DFT results

1. ordered In0.8Al0.2As (R3m): PET-OMAD-S (machine-learned potential) volume per atom 27.1 Å³ per atom
2. Sn2S3Se (Pmc21), sheet, 2 layers: HSE06@PBE (remark: doubtful) electron affinity χ 5.39 eV
3. 3C-gallium monophosphide: DFT-LDA volume per atom 19.7 Å³ per atom; vs observed: volume 20.24 Å³/atom (diffraction)
4. LaNi2B2C (I4/mmm), neutral Ni-on-B antisite, 30-atom cell: GGA-PBE density of states within about 0.4 eV of the Fermi energy 0.392 states/eV per atom